First-principles data

rhombohedral La2Al2S (#166) | PBEsol (remark: without LO-TO splitting) | highest Γ-point phonon frequency 418 1/cm
cubic ZrCo2Zn (#225) | TM | calculated VBM–CBM gap 0.00 eV
Lu4N2TeSSe (Cm) | PBEsol (remark: doubtful) | average electronic part of the relative permittivity 8.234 | directionally averaged long-wavelength refractive index 2.869
tetragonal YPt2Cu (#139) | r²SCAN | basal-plane resistivity scaling figure of merit (ρ0λ) 15.08 10⁻¹⁶ Ω m² | product of resistivity and electron mean free path along the c direction 14.58 10⁻¹⁶ Ω m²
CsInI2 (R-3m) | HSE06 | calculated VBM–CBM gap 3.17 eV
monoclinic Hg5ZnS5Te (#8) | r²SCAN | average volume per atom 26.9 A^3/atom
monoclinic La6AsP3Se2 (#5), +2.4% biaxial strain in (100), no Poisson relaxation | PBEsol (remark: without LO-TO splitting) | highest Γ-point phonon frequency 241 1/cm
monoclinic Ge5SSe2Te2 (#8) | HSE12s (remark: doubtful) | hole conductivity effective mass (directional harmonic mean) 0.323 m0
hexagonal VRh3 (#194) | r²SCAN+SOC | average volume per atom 13.4 A^3/atom; vs experimental value: VRh3 (Pm-3m): volume 13.55 Å³/atom (diffraction)
rhombohedral Mg2Sc2Pt3 (#166) | PBEsol | single-crystal elastic constant C33 154.8 GPa | single-crystal elastic constant C44 40.54 GPa | Poisson's ratio from the Hill-averaged bulk and shear moduli 0.328 | longitudinal wave speed cL in a polycrystal 4.189 km/s | aggregate shear-wave velocity VS 2.119 km/s | θD^el 268.7 K
monoclinic BaAlSiN3 (#4) | r²SCAN+rVV10 | calculated VBM–CBM gap 3.39 eV
monoclinic RuAl7 (#10) | r²SCAN | average volume per atom 15.2 A^3/atom
tetragonal RuCo3Al4 (#123) | HISS | average volume per atom 11.5 A^3/atom
monoclinic Li4Zn4As3P (#8) | PBEsol (remark: doubtful) | static k value 22.8
TaCu2Al3 (P4mm) | PBEsol | electronic DOS in a window of about ±0.2 eV centered on the Fermi energy 0.455 states/eV per atom | Drude plasma energy ħω_p averaged over directions 5.661 eV | ħω_p,ab 6.027 eV | Drude plasma energy ħω_p along the c axis 4.848 eV | directionally averaged resistivity–mean free path product 9.965 10⁻¹⁶ Ω m² | basal-plane resistivity scaling figure of merit (ρ0λ) 9.050 10⁻¹⁶ Ω m²
trigonal SnB2O3Cl2 (#157) | LDA (remark: doubtful: it includes the strain energy of another functional's geometry) | ΔHf -1.86 eV atom⁻¹
orthorhombic nitrosyl fluoride (#19), 4.5 GPa | HSE06+D3(BJ) (remark: doubtful: the cells may differ in a second way, such as a distortion that only some of them made, so their differences needn't come from the stated change) | calculated minimum vertical band gap 4.372 eV
hexagonal lanthanum scandium oxide (#187) | PBE0 | calculated VBM–CBM gap 3.65 eV; vs experimental value: LaScO3 (Pnma): band gap 6.0 eV (onset of optical conductivity)
rhombohedral thallous hexafluorophosphate (#166) | MS0 | calculated VBM–CBM gap 6.39 eV
triclinic Au2CdGeSe2S2 (#1) | MACE-MPA-0 (machine-learned potential) | softest optical mode frequency at q = 0 (negative if unstable) 35.21 1/cm
MgAl2Se4 (Fd-3m) | DD-RSH-CAM | calculated VBM–CBM gap 2.88 eV
tetragonal Ti4Al3 (#139) | PBEsol (remark: without LO-TO splitting) | highest Γ-point phonon frequency 289 1/cm
4H-zinc monosulfide, 2.5 GPa | PBEsol | calculated VBM–CBM gap 2.26 eV; vs experimental value: ZnS (4H, P63mc) at ambient pressure: band gap 3.85 eV
cubic plumbous oxide (#198), in the SnO lattice | HSE06 | calculated minimum vertical band gap 3.108 eV; vs experimental value: unstrained PbO (P4/nmm): smallest direct gap 2.84 eV (300 K, optical absorption)
orthorhombic Ta5Pt (#65) | r²SCAN | bulk modulus B0 224 GPa
B2 ruthenium monoaluminide (#221), +3% [001]/[110] shear strain | TM | electronic DOS in a window of about ±0.2 eV centered on the Fermi energy 0.787 states/eV per atom | average vF 5.569 10⁵ m/s | strain energy per atom 5.225 meV/atom | tangential stress 4.229 GPa
tetragonal Al4C2SSe (#82) | HSE06 | ΔHf -0.61 eV atom⁻¹
tetragonal MgAgCu2 (#123) | SCAN | electronic DOS in a window of about ±0.2 eV centered on the Fermi energy 0.291 states/eV per atom | average vF 11.12 10⁵ m/s
tetragonal Pb3Zn2Te5 (#119), in the Hg3Zn2Te5 lattice | r²SCAN | calculated VBM–CBM gap 0.20 eV
orthorhombic Ru4NiPdAl4 (#38) | PBEsol | length of lattice vector a 4.165 Å | b-axis length 4.166 Å | lattice parameter c 15.17 Å | density 8.549 g/cc | average distance from each atom to its closest neighbor 2.543 Å | minimum first-shell distance around Al 2.520 Å
rhombohedral Li4NCl (#166), -1% biaxial strain parallel to (0001) | GLLB-SC | effective mass of electrons 0.49 m0
tetragonal LuSc3In4 (#139) | r²SCAN | average volume per atom 22.9 A^3/atom